Simulation summary

AM05 gives TiIr in Pm-3m (at 8 GPa) a theoretical bandgap energy of 0.0 eV. When TiIr (phase not stated) at ambient pressure is measured, the band gap is 0 eV (a metal, no gap).
DFT (PBEsol) gives Zr2TaMn3 in P4/mmm, #123 (uniaxial [001] strain of +1.6%, laterally clamped) a theoretical bandgap energy of 0.0 eV.
PBEsol+D3 predicts that C24H22N2O4 in P-1 has a volume of 8 Å^3/atom. Measurements on it find a volume of 9.49 Å³/atom (293 K, diffraction).
MGGAC gives SrCuSF in P4/nmm (-3.6% uniaxial strain along [001]) an effective mass of electrons of 0.40 m0.
DFT (PBEsol) predicts that Zn3PrBi2 in P-3m1, #164 (+1.2% equibiaxial strain in (0001)) has a volume of 23 Å^3/atom.
hybrid DFT (HSE06) gives In2GaBAs4 in I-42m a theoretical lowest direct bandgap of 0.710 eV.
TASK gives MgCd3S2Se2 in R3m, #160 an effective mass of electrons of 0.21 m0.
DFT (PBEsol) predicts that SrMnCl4 in P2/m (on the lattice of CaMnCl4) has a theoretical bandgap energy of 1.8 eV.
rev-vdW-DF2 predicts that FeTeCl7 in P1 (at 8 GPa) (remark: doubtful) has an effective mass of electrons of 3.19 m0.
LDA+SOC gives FeCoAl2 in P4/mmm, #123 a DOS within ~0.2 eV of E_F of 0.794 states/eV per atom, a largest local spin magnetic moment μ_spin of 0.414 Bohr magnetons and a maximum absolute site-resolved orbital moment m_orb of 0.043 Bohr magnetons.
PET-OMAD-S (machine-learned potential) gives Rb3K2AuSb2 in R-3m a formation energy of -0.5 eV atom⁻¹.
HSE12s gives CuAuSn in I4/mmm (+3% biaxial strain in the (001) plane, other dimensions held) a theoretical bandgap energy of 0.0 eV.
SCAN+rVV10 predicts that GePtS3Se in Pm, #6 (keeping the ZrPtS3Se lattice) has a theoretical lowest direct bandgap of 1.261 eV.
hybrid DFT (HSE06) predicts that EuPd5 in F-43m, #216 has a theoretical bandgap energy of 0.0 eV.
DFT (LDA) gives SrPd4O8 in R-3m, #166 (remark: doubtful: the average over energy may be far from the value at the Fermi level itself, and can even change the other way) a DOS within ~0.4 eV of E_F of 0.788 states/eV per atom.
DFT (r2SCAN) gives MoNi9Sb2 in P4/mmm a theoretical bandgap energy of 0.0 eV.